Simulation summary

| compound | space group | case | theory | IP [eV] | lab value |
|---|---|---|---|---|---|
| InGa2As2Sb | P3m1 | (11-20) surface, 8.5 Å film | r2SCAN+D3(BJ) | 5.0 | - |
| ordered Hf0.5Zr0.5O2 | P21/m, #11 | (010) slab, 3.6 Å film | HSE06 | 7.1 | - |
| indium gallium zinc oxide InGaZnO4 | R3m, #160 | (11-20) slab, 6.6 Å film | AM05 | 6.2 | - |
| ordered Ba0.5Ca0.5F2 | R-3m, #166 | (11-20) slab, 6.2 Å film | PBEsol | 6.2 | - |
| 2H-AlP | - | (11-20) slab, 11.7 Å film | PBE | 5.8 | - |
| magnesium mercury zinc sulfide MgHgZnS3 | P3m1, #156 | (11-20) slab, 7.9 Å film | HSE06@PBE | 6.7 | - |
| wurtzite CdSe | - | (11-20) slab, 4.3 Å film | PBE+D3(BJ) | 6.0 | CdSe (wurtzite, P63mc): ionisation energy 6.62 eV (photothreshold) |
| GeCrTe3 | - | sheet | revPBE | 4.8 | - |
| Pb7S6Se | C2/m, #12 | (100) slab, 8.6 Å film | LDA | 4.9 | - |
| zinc-blende AlAs | - | (110) slab, 8.1 Å film | HSE06@PBE | 5.8 | AlAs (F-43m): ionisation energy 6 eV |
| B4 ZnO | - | (10-10) slab, 8.5 Å film | HSE06@PBE | 7.4 | ionisation energy 8 eV ((10-10) face) |
| corundum-type Ga2O3 | - | (0001) slab, 6.7 Å film | HSE06@PBE | 8.5 | - |